Simulation summary

Crystal; Symmetry; measured; Method; Result
alpha-SnO; -; density = 6.45 g/cm³ (given as specific gravity), a = 3.799, c = 4.841 Å (diffraction); PBE+D3(BJ); "crystal density 6.400 g cm⁻³; average distance from each atom to its closest neighbor 2.243 Å; cell length a 3.838 Å; c-axis lattice parameter 4.746 Å; minimum pair distance r_min around Sn sites 2.243 Å"
MgO; Fm-3m; density = 3.56 g/cm³ (periclase), a = 4.211 Å (rock salt); r²SCAN+D3(BJ); "crystal density 3.680 g cm⁻³; average distance from each atom to its closest neighbor 2.087 Å; cell length a 4.175 Å; average distance from the Mg site to its 2 nearest neighbors 2.087 Å"
zinc-blende SiGe; -; -; PBE; "crystal density 3.823 g cm⁻³; average distance from each atom to its closest neighbor 2.422 Å; cell length a 5.593 Å; average distance from the Si site to its 4 nearest neighbors 2.422 Å"
AlGa2In3Sb6; P3m1, #156; -; PBEsol; "crystal density 5.417 g cm⁻³; average distance from each atom to its closest neighbor 2.712 Å; cell length a 4.460 Å; c-axis lattice parameter 22.09 Å; average distance from the Sb site to its 4 nearest neighbors 2.743 Å"
Mg2Na2CSe; Pmm2, #25; -; PBEsol; "crystal density 2.364 g cm⁻³; average distance from each atom to its closest neighbor 2.455 Å; cell length a 4.053 Å; lattice parameter b 4.606 Å; c-axis lattice parameter 6.983 Å; average distance from the Se site to its 3 nearest neighbors 2.600 Å"
O3-CoLiO2; -; density = 5.1 g/cm³ (layered, theoretical density), a = 2.817, c = 14.058 Å (HT, alpha-NaFeO2 type); PBEsol; "crystal density 5.149 g cm⁻³; average distance from each atom to its closest neighbor 1.951 Å; cell length a 2.815 Å; c-axis lattice parameter 13.80 Å; average distance from the Li site to its 6 nearest neighbors 2.082 Å"
MgZn2S2Se; Imm2; -; PBEsol; "crystal density 3.865 g cm⁻³; average distance from each atom to its closest neighbor 2.373 Å; cell length a 3.902 Å; lattice parameter b 3.924 Å; c-axis lattice parameter 16.73 Å; average distance from the Mg site to its 4 nearest neighbors 2.484 Å"
Zn2ScTe3H; P-6m2, #187; -; PBEsol; "crystal density 6.675 g cm⁻³; average distance from each atom to its closest neighbor 2.636 Å; cell length a 3.878 Å; c-axis lattice parameter 10.69 Å; average distance from the H site to its 3 nearest neighbors 2.239 Å"